r²SCAN run on ScAgBaS3 in Pnma, No. 62 finished: electric field gradient V_zz at Sc = -2.13 ×10²¹ V/m², quadrupole asymmetry parameter for scandium = 0.67, Sc quadrupolar coupling constant C_Q (absolute value) = 11.3 MHz, highest ν_NQR(Sc) = 2.31 MHz
r²SCAN+rVV10 run on NbCs2I5Br in I4mm, No. 107 finished: electric field gradient V_zz at Cs = -1.70 ×10²¹ V/m², quadrupole asymmetry parameter for cesium = 0.62, Cs quadrupolar coupling constant C_Q (absolute value) = 0.141 MHz, highest ν_NQR(Cs) = 0.029 MHz, electric field gradient V_zz at Nb = 9.19 ×10²¹ V/m², quadrupole asymmetry parameter for niobium = 0.00
r²SCAN run on UK2Te3O12 in R-3m, No. 166 finished: electric field gradient V_zz at K = 0.15 ×10²¹ V/m², quadrupole asymmetry parameter for potassium = 0.00, K quadrupolar coupling constant C_Q (absolute value) = 0.223 MHz, highest ν_NQR(K) = 0.112 MHz, electric field gradient V_zz at Te = -11.2 ×10²¹ V/m², quadrupole asymmetry parameter for tellurium = 0.44
r²SCAN run on VScO4 in P21/c, No. 14 finished: electric field gradient V_zz at Sc = 4.04 ×10²¹ V/m², quadrupole asymmetry parameter for scandium = 0.55, Sc quadrupolar coupling constant C_Q (absolute value) = 21.5 MHz, highest ν_NQR(Sc) = 4.46 MHz, electric field gradient V_zz at V = 8.11 ×10²¹ V/m², quadrupole asymmetry parameter for vanadium = 0.72
r²SCAN run on Sn2PdRhLa in P4/nmm, No. 129 finished: electric field gradient V_zz at La = 2.22 ×10²¹ V/m², quadrupole asymmetry parameter for lanthanum = 0.00, La quadrupolar coupling constant C_Q (absolute value) = 11.0 MHz, highest ν_NQR(La) = 2.36 MHz, electric field gradient V_zz at Rh = -2.17 ×10²¹ V/m², quadrupole asymmetry parameter for rhodium = 0.00
r²SCAN run on BaRh2B2 in I4/mmm finished: electric field gradient V_zz at Ba = -21.3 ×10²¹ V/m², quadrupole asymmetry parameter for barium = 0.00, Ba quadrupolar coupling constant C_Q (absolute value) = 122 MHz, highest ν_NQR(Ba) = 60.9 MHz, electric field gradient V_zz at Rh = 9.40 ×10²¹ V/m², quadrupole asymmetry parameter for rhodium = 0.00
r²SCAN+rVV10 run on ThAgCsSe3 in Cmcm, No. 63 finished: electric field gradient V_zz at Cs = 4.78 ×10²¹ V/m², quadrupole asymmetry parameter for cesium = 0.15, Cs quadrupolar coupling constant C_Q (absolute value) = 0.396 MHz, highest ν_NQR(Cs) = 0.085 MHz, electric field gradient V_zz at Ag = -2.63 ×10²¹ V/m², quadrupole asymmetry parameter for silver = 0.35
r²SCAN+U run on AlFeCoO4 in P41, No. 76 finished: electric field gradient V_zz at Co = 10.5 ×10²¹ V/m², quadrupole asymmetry parameter for cobalt = 0.62, Co quadrupolar coupling constant C_Q (absolute value) = 107 MHz, highest ν_NQR(Co) = 21.9 MHz, electric field gradient V_zz at Fe = 2.76 ×10²¹ V/m², quadrupole asymmetry parameter for iron = 0.42
r²SCAN+rVV10 run on C8H7CoN3O2S2 in P-1, No. 2 finished: electric field gradient V_zz at Co = 10.8 ×10²¹ V/m², quadrupole asymmetry parameter for cobalt = 0.67, Co quadrupolar coupling constant C_Q (absolute value) = 110 MHz, highest ν_NQR(Co) = 22.5 MHz
r²SCAN+rVV10 run on C8H7CuIN3 in P-1, No. 2 finished: electric field gradient V_zz at Cu = -7.78 ×10²¹ V/m², quadrupole asymmetry parameter for copper = 0.32, Cu quadrupolar coupling constant C_Q (absolute value) = 41.4 MHz, highest ν_NQR(Cu) = 21.0 MHz, electric field gradient V_zz at I = -11.9 ×10²¹ V/m², quadrupole asymmetry parameter for iodine = 0.25
r²SCAN run on Ni4YP3 in P4/mmm, No. 123 finished: electric field gradient V_zz at Y = -0.70 ×10²¹ V/m², quadrupole asymmetry parameter for yttrium = 0.00, electric field gradient V_zz at Ni = 1.69 ×10²¹ V/m², quadrupole asymmetry parameter for nickel = 0.93, Ni quadrupolar coupling constant C_Q (absolute value) = 6.61 MHz, highest ν_NQR(Ni) = 3.75 MHz
r²SCAN+U run on NaFePO4 in Pnma finished: electric field gradient V_zz at P = 1.06 ×10²¹ V/m², quadrupole asymmetry parameter for phosphorus = 0.00
r²SCAN run on ordered Cd0.8Zn0.2S in R3m, No. 160 finished: electric field gradient V_zz at Zn = -1.41 ×10²¹ V/m², quadrupole asymmetry parameter for zinc = 0.00, Zn quadrupolar coupling constant C_Q (absolute value) = 4.16 MHz, highest ν_NQR(Zn) = 1.25 MHz
r²SCAN+U run on V5MgO10 in P1, No. 1 finished: electric field gradient V_zz at Mg = 2.11 ×10²¹ V/m², quadrupole asymmetry parameter for magnesium = 0.79, Mg quadrupolar coupling constant C_Q (absolute value) = 10.2 MHz, highest ν_NQR(Mg) = 2.78 MHz
r²SCAN run on MgSO4 in Pmn21, No. 31 finished: electric field gradient V_zz at Mg = -1.03 ×10²¹ V/m², quadrupole asymmetry parameter for magnesium = 0.80, Mg quadrupolar coupling constant C_Q (absolute value) = 4.96 MHz, highest ν_NQR(Mg) = 1.36 MHz, electric field gradient V_zz at S = -2.62 ×10²¹ V/m², quadrupole asymmetry parameter for sulfur = 0.01; vs experimental value: MgSO4 (Cmcm): field gradient asymmetry 0.91 (for S, by solid-state NMR)
r²SCAN+rVV10 run on Y6Bi2SbSe3 in C2/m finished: electric field gradient V_zz at Bi = 4.10 ×10²¹ V/m², quadrupole asymmetry parameter for bismuth = 0.07, Bi quadrupolar coupling constant C_Q (absolute value) = 41.8 MHz, highest ν_NQR(Bi) = 6.96 MHz, electric field gradient V_zz at Sb = 2.55 ×10²¹ V/m², quadrupole asymmetry parameter for antimony = 0.05